First-principles data

We ran r²SCAN on Zr2NiAl3 (01-12) (R-3m) and found that its surface energy γ is 2.02 J/m².
Experimentally, Ba2CoGe2O7 (P-421m) has an ordered moment of 2.81 μB (for Co, extrapolated to 0 K, by neutron diffraction, on a single crystal) and a saturation moment per atom of 0.2583 μB (in a saturating field, along c, 0.5 K, pulsed-field magnetization). When melilite-type Ba2CoGe2O7 is calculated with r2SCAN+U+rVV10, the maximum on-site magnetic moment is 2.51 Bohr magnetons, the spontaneous magnetization is 0.00 T and the energy by which FM order is favored over the best competing order is -3 meV per magnetic atom.
When Ta3GaN (Cmcm) is calculated with r²SCAN, the mass per unit volume is 14.60 g/cm^3, the energy relative to competing phases is 48 meV per atom, the cohesive energy is 6.98 eV atom⁻¹ and the total DOS at the Fermi energy is 0.38 per eV per atom.
We ran r²SCAN on BaZn2O3 (Cmc21) and found that its compression modulus is 102 GPa.
When Ca5Al2 (R-3m) is calculated with r²SCAN, the modulus of rigidity (G) is 19 GPa and the tensile modulus is 46 GPa.
When cubic BAs (F-43m) is calculated with a calculation of effective masses (r2SCAN on HSE06's structure, without spin-orbit coupling), the VB1–VB2 splitting at the VBM is 0.00 eV.
When CaIn2P2 (10-10) (P63/mmc) is calculated with r²SCAN, the workfunction is 3.42 eV.
We ran r²SCAN on SrAs3 (C2/m) and found that its heat of formation is -0.73 eV atom⁻¹.
We ran r²SCAN on Fe5Co4 (I4/mmm) and found that its compression modulus is 199 GPa.
We ran Boltzmann equation in r2SCAN on AgCd3InS5 (P1) and found that its proportion of κ_L due to wave-like phonon tunnelling at room temperature (Boltzmann equation, r2SCAN) is 6.25 %, its anisotropy factor κ_lat(max)/κ_lat(min) at room temperature from the BTE with the r2SCAN meta-GGA is 1.18, its smallest eigenvalue of the κ_L tensor at room temperature (r2SCAN-BTE) is 2.20 W m⁻¹ K⁻¹, its ⟨Γ/ω⟩ (phonon BTE, r2SCAN, 300 K) is 1.77 % and its orientationally averaged κ_lat at room temperature from r2SCAN is 2.33 W m⁻¹ K⁻¹.
We ran r2SCAN+U on Cr2GeTeO8 (Cmmm) and found that its heat of formation is -1.87 eV atom⁻¹.
We ran HSE06 on Ge2As2Te5 (P-3m1) and found that its theoretical bandgap energy is 0.50 eV.
When Ba3(CO3)Cl4 (Pnma) is calculated with AMSET without the carriers' screening of phonons (r2SCAN's bands fitted to HSE06's, with spin-orbit coupling), the POP share of the total hole scattering rate at 900 K (pure crystal) is 98 %, the ratio of the maximum p-type power factor along the best axis to the worst-axis power factor at the same carrier concentration (AMSET, 900 K) is 28.0, the maximum p-type power factor along the best axis at 900 K from AMSET is 0.6 μW/(cm K²), the AMSET electrical conductivity at 900 K for a hole concentration of 10¹⁹ cm⁻³ is 0.00 S/cm and the AMSET-calculated mobility at 900 K for a hole concentration of 10¹⁹ cm⁻³ is 0.0 cm2/V·s.
When Bi2Si3O9 (P63/m) is calculated with r2SCAN with independent particles and HSE06's gap, the V-number is 41.4, the polarization anisotropy of the absorption onset is 0.05 eV, the ε_∞ (IPA) is 3.26, the maximum theoretical power conversion efficiency (PCE) of a solar absorber layer 500 nm thick is 0.0 % and the linear absorption coefficient at a wavelength of 589 nm is 0.00 per μm.
Experimentally, Zn2In2S5 (R3m) has a volume of 22.00 Å³/atom (diffraction). When Zn2In2S5 (R3m) is calculated with optB86b-vdW, the atomic volume is 22.1 Å^3/atom.
We ran r²SCAN on AuSi (Cmcm) and found that its v_F (rms) is 5.85 10⁵ m/s, its ω_p (E ∥ a) is 0.86 eV, its plasma energy along the b direction is 1.38 eV and its Drude plasma frequency for E ∥ c is 1.48 eV.
When Li2EuSiSe4 (I-42m) is calculated with r²SCAN (remark: without scattering by spins), the lattice thermal conductivity along the a axis at room temperature from the Boltzmann transport equation with r2SCAN is 2.07 W m⁻¹ K⁻¹, the lattice thermal conductivity along the b axis at room temperature (BTE, r2SCAN) is 2.07 W m⁻¹ K⁻¹, the lattice thermal conductivity κ_L in the c direction at room temperature from the phonon BTE with the r2SCAN functional is 1.76 W m⁻¹ K⁻¹, the Tr(κ_L)/3 of the isotopically pure material at room temperature (BTE, r2SCAN functional) is 2.01 W m⁻¹ K⁻¹ and the largest eigenvalue of κ_lat (r2SCAN, phonon BTE, T = 300 K) is 2.07 W m⁻¹ K⁻¹.
As measured, V3Sn (cubic, Pm-3n) has a formation enthalpy of -66.9 kJ/mol (298 K). We ran PBEsol on V3Sn (Cmcm) and found that its heat of formation is -0.06 eV atom⁻¹.
When Mg4Te3Se (P-4m2) (temperature: 300, mass of: Mg, mass: 112.4) is calculated with Boltzmann equation in r2SCAN+rVV10, with Mg's mass set to 112.4, the average lattice thermal conductivity at room temperature (BTE, r2SCAN) with the atomic mass of one element changed is 6.38 W m⁻¹ K⁻¹, the lattice thermal conductivity along the most conductive direction at room temperature (BTE, r2SCAN, atomic mass of one element changed) is 6.69 W m⁻¹ K⁻¹, the smallest principal component of the lattice thermal conductivity tensor at room temperature from the Boltzmann transport equation with r²SCAN and a modified mass for one element is 5.74 W m⁻¹ K⁻¹, the κ_L,max/κ_L,min at room temperature (r²SCAN, BTE, mass of one element modified) is 1.17, the mean phonon thermal conductivity of the isotopically pure crystal at room temperature from the Boltzmann transport equation in r2SCAN, with the mass of one element altered is 6.60 W m⁻¹ K⁻¹ and the mean fractional linewidth ⟨Γ/ω⟩ at room temperature from the phonon BTE (r2SCAN, one element assigned a different mass) is 1.30 %.
When Li2NiTiO4 (P2/m) is calculated with Meep, on r2SCAN+U with the gap of HSE06, the wire-grid extinction ratio (ER) at λ = 365 nm is 0.2 dB and the transmission of the wire grid at 365 nm is 96 %.
We ran r2SCAN, from the optical spectrum on Ba4Bi3O11 (Amm2) and found that its ω_p,intra is 1.31 eV.
We ran r²SCAN on Sc2S (P-3m1) and found that its maximum on-site magnetic moment is 0.28 Bohr magnetons, its spontaneous magnetization is 0.00 T, its magnitude of the spin polarization at the Fermi level is 0.00 % and its energy by which FM order is favored over the best competing order is -15 meV per magnetic atom.
We ran HSE06 on NaCaTiTaO6 (Pc) and found that its theoretical bandgap energy is 4.09 eV.
When tetragonal Mn2B (310) is calculated with r²SCAN, the workfunction is 4.23 eV.